Simulation summary

crystal	space group	case	theory	remark	result	measured
monoclinic ordered Y3Ta0.5Nb0.5O7	C2/m	-	MACE-MPA-0+D3(BJ) (machine-learned potential)	-	G_H 89.07 GPa; Hill-averaged Young's modulus 226.5 GPa; ω_max(Γ) of the simulation cell 831.2 1/cm; Poisson's ratio (Hill) 0.271; polycrystalline P-wave velocity 6.974 km/s; transverse wave speed c_T in a polycrystalline solid 3.908 km/s	-
orthorhombic YScInN3	Imm2	(010) surface plane, 4.7 Å thick	HSE06 hybrid DFT	-	calculated band gap 2.24 eV	-
monoclinic Al6P3SbAs2	Pm	-	PET-MAD-S 1.6 (machine-learned potential)	-	G_H 40.48 GPa; Hill-averaged Young's modulus 101.5 GPa; ω_max(Γ) of the simulation cell 422.3 1/cm; ΔE_mix vs. Pm Al2PAs and Pm Al2PSb 13.30 meV atom⁻¹; Poisson's ratio (Hill) 0.254; empirically predicted hardness H_V 6.112 GPa	-
tetragonal AgCuIn4	I422	(100) surface plane, 10.2 Å thick	GGA-PBEsol	-	nearest-neighbor distance averaged over all atoms 2.718 Å; slab thickness between the outermost nuclei 8.735 Å; separation of the closest pair of atoms 2.673 Å	-
monoclinic BiSb3SeTe5	Cm	-	GGA-PBE	-	separation of the closest pair of atoms 2.767 Å	-
MgZn2O3	P3m1	(11-20) surface, 8.2 Å film	PBE+D3(BJ)	-	ionisation energy 5.62 eV	-
monoclinic Sc3AlGa2N6	C2/m	-	r²SCAN0	-	calculated band gap 3.59 eV	-
orthorhombic PtNiGe2	Pmn2_1	(010) surface plane, 5.6 Å thick	RPBE	-	density of electronic states g(E) within roughly 0.2 eV on either side of the Fermi level 0.606 states/eV per atom	-
SiO2	Cc	-	GGA-PBE	-	volume per atom 15.7 Å3/atom	volume 14.74 Å³/atom (diffraction)
monoclinic ordered CaHf0.5Zr0.5Te3	P2_1/c	-	PET-MAD-S 1.6 (machine-learned potential)	-	G_H 22.47 GPa; Hill-averaged Young's modulus 57.60 GPa; ω_max(Γ) of the simulation cell 203.8 1/cm; ΔE_mix vs. Pnma CaHfTe3 and Pnma CaZrTe3 -0.720 meV atom⁻¹	-
monoclinic Sb2SeSTe	P2/m	Sb-site Ge (next to 2 S, 1 Se and 3 Te), 1-in-16 replacement	PBE+D3(BJ)	doubtful	substitution energy E_sub 0.16 eV	-
monoclinic ordered Sn0.25Ge0.75O2	C2/m	-	rigid-ion Morse (force field)	-	volume per atom 10.0 Å3/atom	-
MgMnGe	P4/nmm	(100) surface, 9.7 Å film	GGA-PBE	-	nearest-neighbor distance averaged over all atoms 2.566 Å; slab thickness between the outermost nuclei 8.072 Å; separation of the closest pair of atoms 2.430 Å	-
rhombohedral ordered LiMg0.75Cd0.25	R-3m	-	r2SCAN meta-GGA	-	density of electronic states g(E) within roughly 0.4 eV on either side of the Fermi level 0.351 states/eV per atom	-
4H-zinc sulphide	-	(11-20) surface plane, 3.8 Å thick	GGA-PBE	-	ionisation energy 6.23 eV	ZnS (phase not stated): ionisation energy 7.5 eV (photothreshold)
BaSe2	C2/c	(010) surface, 7.2 Å film	r²SCAN+D3(BJ)	-	E_vac − E_CBM 2.87 eV	-
trigonal TaNbCN	P3m1	Ta-site Pb, 1-in-9 replacement	PET-OMAD-S (machine-learned potential)	-	substitution energy E_sub 7.18 eV	-
rhombohedral scandium(III) chloride	R-3	isolated sheet, 3 monolayers	PBE+D3(BJ)	-	cleavage energy 0.19 J/m²	-
ZrPtS2Se2	-	S-site I (next to 1 Pt and 2 Zr) in a sheet, doped with 8.33% iodine	DFT-LDA	doubtful	E_vac − E_CBM 5.57 eV	-
θ-Al2O3	C2/m	(001) surface, 16.5 Å film	HSE06@PBE	-	calculated direct gap E_g,dir 4.591 eV	bulk Al2O3 (α (sapphire), R-3c): band gap 8.8 eV
Al5P2As3	R3m	(11-20) surface, 6.0 Å film	GGA-PBE	-	calculated direct gap E_g,dir 0.377 eV	-
tetragonal ordered Sc0.6Ga0.4N	I4/mmm	-	GGA-PBE	-	orientationally averaged effective hole mass (harmonic average) 0.286 m_e	-
rhombohedral caesium oxide	R-3m	(11-20) surface plane, 6.4 Å thick	PBE+D3(BJ)	doubtful: it includes the strain energy of another functional's geometry	surface energy 0.25 J/m²	-
Ru	Fm-3m	(111) surface, 13.0 Å film	revPBE	-	density of electronic states g(E) within roughly 0.2 eV on either side of the Fermi level 1.269 states/eV per atom	-
GaAlB4N6	Cm	neutral N vacancy (site 6 of 6), 36-atom cell, from the pure elements	DFT-LDA	doubtful: it includes the strain energy of another functional's geometry	E_form 5.63 eV	-
zinc-blende cadmium sulphide	-	-	GGA-PBE	-	G_H 17.40 GPa; Hill-averaged Young's modulus 47.12 GPa; elastic stiffness constant C11 66.81 GPa; elastic stiffness constant C12 47.45 GPa; elastic stiffness constant C44 25.75 GPa; Poisson's ratio (Hill) 0.354	CdS (P63mc): Young's modulus 45 GPa, Poisson's ratio 0.38; CdS (hexagonal, P63mc): shear modulus 15 GPa (polycrystal, 293 K)
K2NbBiO6	Fm-3m	Mo substituting for Nb, 1 in 4	WC	doubtful: it includes the strain energy of another functional's geometry	substitution energy E_sub 1.57 eV	-
monoclinic ordered In0.8Al0.2P0.6As0.4	Cm	-	GGA-PBEsol	-	formation energy from the elements -0.27 eV per atom	-
C15 ZrMo2	-	Zr-site Ti, 1-in-8 replacement	GGA-PBE	-	substitution energy E_sub 0.48 eV	-
Na2S	Pnma	-	DFT-LDA	-	calculated band gap 1.91 eV	-
cubic InBTeF4	F-43m	neutral antisite Te on the In sublattice, periodic cell with 28 atoms	r2SCAN meta-GGA	doubtful: the average over energy may be far from the value at the Fermi level itself, and can even change the other way	density of electronic states g(E) within roughly 0.4 eV on either side of the Fermi level 0.152 states/eV per atom	-
EuGe2-type strontium digermanide	-	Sr-site Ca, 1-in-9 replacement	GGA-PBE	-	a-axis lattice constant 4.157 Å; cell parameter along the c axis 5.159 Å; average distance from the dopant site to its 6 nearest neighbors 3.152 Å; change in average atomic volume -0.944 %	-